According to PBE, Ge₂NCl (Pmn2₁) has a hole mass (harmonic mean over directions) of 0.744 m_e.

At the PBE level, LiCo3O6 (C2/m) (+2% biaxial strain in the (001) plane) shows a computed band gap of 0.0 eV.

At the vdW-DF level, Sr₂Cu₃O₄Br₂ (I4/mmm) (-0.5% uniaxial deformation along [001]) shows a net moment of 0.0 μB per atom.

At the PET-MAD-S 1.6 (machine-learned potential) level, Hf3TiAl2C2 (P-3m1) (P-3m1 order with 17% unlike pairs) shows a volume of 16 Å³ per atom.

At the PBE level, intermetallic Fe₅Co₃Pt₂ (P4/mmm) shows a density of states within about 0.2 eV of the Fermi level of 0.733 states/eV per atom, a spin polarisation near the Fermi level of -57.25 % and a largest spin moment on one atom of 3.017 μB.

According to PBEsol, L11 PtCu (remark: doubtful) has a density of states within about 0.2 eV of the Fermi level of 0.450 states/eV per atom.

As measured, unstrained TiO2 (anatase, I41/amd) has a hole mass of 0.8 m_e. According to GLLB-SC, the titanium oxide TiO₂ (P3₂21) (+1.6% uniaxial deformation along [1-100]) (remark: doubtful) has a hole mass (harmonic mean over directions) of 2.318 m_e.

At the vdW-DF-cx level, the indium gallium aluminum antimonide InGaAlSb₃ (Imm2) (+2% (100) biaxial strain) (remark: without LO-TO splitting) shows a top optical phonon of 308 cm⁻¹.

According to r2SCAN, the hafnium tantalum nitride HfTaN (Pm) has a mean distance from the Ta site to its 3 nearest neighbours of 2.190 Å.

According to PW91, W2RuFe3 (Ama2) has a net moment of 0.4 μB per atom.

At the HSE03 level, α-quartz-type GaAsO4 (P3121) shows a computed band gap of 4.9 eV.

At the LDA level, Sc2InGaO6 (P-3m1) (-2% biaxial strain in the (0001) plane) shows a computed smallest direct gap of 2.653 eV.

At the MACE-MPA-0 (machine-learned potential) level, the potassium lithium niobium oxide KLiNb₂O₆ (R3) shows an elastic constant C11 of 89.93 GPa, an elastic constant C12 of 11.53 GPa, an elastic constant C13 of 14.86 GPa, an elastic constant C33 of 158.2 GPa and an elastic constant C44 of -83.43 GPa.

In experiments on Rb2PtC2 (P-3m1), the volume is 26.08 Å³/atom (diffraction). According to r2SCAN, Rb2PtC2 (P-3m1) has a volume of 26 Å³ per atom.

According to PET-OMAD-S+D3(BJ) (machine-learned potential), the cesium platinum selenide CsPt₂Se₃ (R-3m) (+0.5% (0001) biaxial strain) has a volume of 26 Å³ per atom.

At the EAM (force field) level, Ti2AgCu (P4mm) (+0.75% biaxial strain in the (001) plane) (remark: doubtful: it relaxed to a cell whose proportions differ from the given one's by over 8%) shows an energy relative to the unstrained cell of 0.157 meV/atom and a mean in-plane stress, positive in tension of 0.210 GPa.

According to PBEsol, the hafnium zirconium sulfide HfZrS₄ (P-4m2) (remark: doubtful) has a mean electronic relative permittivity of 14.21 and a long-wavelength refractive index (mean over directions) of 3.769.

At the PBE level, the lutetium scandium tantalum oxide LuScTa₂O₈ (I-4) shows a mean electron mass of 2.72 electron masses.

According to LDA, CdI2-type PtSe₂ ((0001)-plane biaxial strain: -2.25%, cell clamped out of plane) has a lowest optical phonon at the zone centre (negative if imaginary) of 173.2 cm⁻¹.

In experiments on CaO (phase not stated), the electron mass is 0.68 m_e (700 to 800 K, polaron, Hall mobility). At the LDA level, rock-salt CaO (Fm-3m) shows a mean electron mass of 0.56 electron masses.

At the PBE level, Li2TiMoO6 (P4/mmm) (at 5 GPa) shows a change in volume of -2.633 %.

According to SevenNet-l3i5 (machine-learned potential), the iron tin germanide Fe₄SnGe₇ (Amm2) (+1% (100) biaxial strain) has an energy relative to the unstrained cell of 1.682 meV/atom and a mean in-plane stress, positive in tension of 1.749 GPa.

At the PBE level, SiTeO₄ (Cmmm) shows an energy of formation of -1.5 eV per atom.

According to LDA, HfSi5N8 (I-4) (remark: doubtful) has a hole mass (harmonic mean over directions) of 2.149 m_e.

According to PBE, cubic GeTiO₃ (at 3 gigapascals) has a shear modulus (Hill average) of 86.46 GPa, a Young's modulus (Hill average) of 225.7 GPa, an elastic constant C11 of 331.6 GPa, an elastic constant C12 of 123.5 GPa and an elastic constant C44 of 76.36 GPa.

According to PBEsol, VCuBr₂F (P2/m) has a volume of 20 Å³ per atom.

At the PBEsol level, WC-type NbN (applied [0001]–[1-100] shear of +1.5%) shows a density of states within about 0.2 eV of the Fermi level of 0.120 states/eV per atom, an energy relative to the unstrained cell of 1.768 meV/atom and a shear stress of 3.560 GPa.

According to PET-MAD-S 1.6 (machine-learned potential), SnGeO4 (P21/c) has a volume of 11 Å³ per atom.

Experiment gives GaAlO3 (alloy, R-3c) a band gap of 6.45 eV (film, XPS energy-loss onset). At the PBE0@PBE level, the gallium aluminum oxide GaAlO₃ (Cm) (at 6 gigapascals) shows a computed smallest direct gap of 6.193 eV.

Experiment gives CoGe (C2/m) a = 11.65, b = 3.807, c = 4.945 Å (on the paper's own axes). Experiment gives unstrained CoGe (Ni3Sn4 type, C2/m) a density of 8.24 g/cm³ (pycnometric). At the PBEsol level, monoclinic CoGe (+1.2% (001) biaxial strain) shows a lattice constant a of 11.67 Å, a lattice constant b of 3.757 Å, a lattice constant c of 4.829 Å, a density of 8.379 g/cm³, a mean distance to the nearest neighbour of 2.379 Å and a shortest distance from Ge to its first shell of neighbours of 2.366 Å.

According to LDA, W2MoS9 (Cmmm) has a density of states within about 0.4 eV of the Fermi level of 0.627 states/eV per atom.

According to LDA, the zirconium phosphide ZrP₂ (Pnma) (-1.5% uniaxial deformation along [010]) (remark: doubtful: the average over energy may be far from the value at the Fermi level itself, and can even change the other way) has a density of states within about 0.4 eV of the Fermi level of 0.178 states/eV per atom.